{"compound": "magnesium mercury zinc selenide (Mg2HgZnSe4)", "space_group": "R3m", "method": "GGA-PBEsol", "heat of formation [eV atom⁻¹]": -0.8}
{"compound": "Zn2TeS", "space_group": "P1", "method": "HSE06+D3(BJ)", "heat of formation [eV atom⁻¹]": -0.6}
{"compound": "hafnium aluminum tin carbide (Hf4AlSnC2)", "space_group": "P-6m2", "method": "r²SCAN", "heat of formation [eV atom⁻¹]": -0.8}
{"compound": "Hf2Nb2CN3", "space_group": "P-3m1", "method": "SevenNet-0 (machine-learned potential)", "heat of formation [eV atom⁻¹]": -1.2}
{"compound": "SnSi4C5", "space_group": "I-4", "method": "GGA-PBEsol", "heat of formation [eV atom⁻¹]": 0.0}
{"compound": "TiNbGa2", "space_group": "P4/mmm", "method": "HSE", "remark": "doubtful: it includes the strain energy of another functional's geometry", "heat of formation [eV atom⁻¹]": -0.5}
{"compound": "magnesium cadmium zinc telluride (MgCd2Zn3Te6)", "space_group": "Pmm2", "method": "r²SCAN", "heat of formation [eV atom⁻¹]": -0.6}
{"compound": "Sr2Au2PAs", "space_group": "P-6m2", "method": "rSCAN", "remark": "doubtful: it includes the strain energy of another functional's geometry", "heat of formation [eV atom⁻¹]": -1.0}
{"compound": "Hg4Zn4Se3S5", "space_group": "P1", "method": "r²SCAN", "heat of formation [eV atom⁻¹]": -0.6}
{"compound": "In4GaAs4Sb", "space_group": "R3m", "method": "r²SCAN+D4", "heat of formation [eV atom⁻¹]": -0.3}
{"compound": "TaVCN", "space_group": "P6_3mc", "method": "HSE", "heat of formation [eV atom⁻¹]": -0.9}
{"compound": "TaMo2N", "space_group": "C2/m", "method": "HSE", "heat of formation [eV atom⁻¹]": -0.4}
{"compound": "tantalum niobium nitride (TaNb2N3)", "space_group": "Amm2", "method": "GGA-PBEsol", "heat of formation [eV atom⁻¹]": -1.3}
{"compound": "strontium osmium ruthenium oxide (SrOsRuO6)", "space_group": "P312", "method": "GGA-PBEsol", "heat of formation [eV atom⁻¹]": -1.6}
{"compound": "Ca2CdSeO6", "space_group": "R-3", "method": "HSE", "heat of formation [eV atom⁻¹]": -1.7}
{"compound": "Pt-Zn-Ga compound Pt2ZnGa2", "space_group": "P-3m1", "method": "r²SCAN+D3(BJ)-ATM+SOC", "heat of formation [eV atom⁻¹]": -0.6}
{"compound": "K2InBr5", "space_group": "C2", "method": "r²SCAN+D4", "heat of formation [eV atom⁻¹]": -1.7}
{"compound": "Al5PAs3Sb", "space_group": "R3m", "method": "vdW-DF3-opt2", "heat of formation [eV atom⁻¹]": -0.4}
{"compound": "L21 Co2MnGa", "experimental value": "formation enthalpy = -120 kJ/mol (powder, 298 K, high-temperature direct synthesis calorimetry)", "method": "RPA@PBEsol", "remark": "doubtful: it includes the strain energy of another functional's geometry", "heat of formation [eV atom⁻¹]": -0.2}
{"compound": "WVSiGe3", "space_group": "Amm2", "method": "r²SCAN", "heat of formation [eV atom⁻¹]": -0.1}
{"compound": "Hf-Ta-Pd compound HfTaPd10", "space_group": "C2/m", "method": "vdW-DF-cx", "heat of formation [eV atom⁻¹]": -0.5}
{"compound": "Sc-Ru-Rh-Ga compound Sc3RuRh2Ga3", "space_group": "P-62m", "method": "GGA-PBEsol", "heat of formation [eV atom⁻¹]": -0.8}
{"compound": "lutetium palladium arsenide (LuPdAs)", "space_group": "Pnma", "method": "r²SCAN", "heat of formation [eV atom⁻¹]": -1.3}
{"compound": "copper gallium oxide", "space_group": "I-42d", "method": "r²SCAN", "heat of formation [eV atom⁻¹]": -1.3}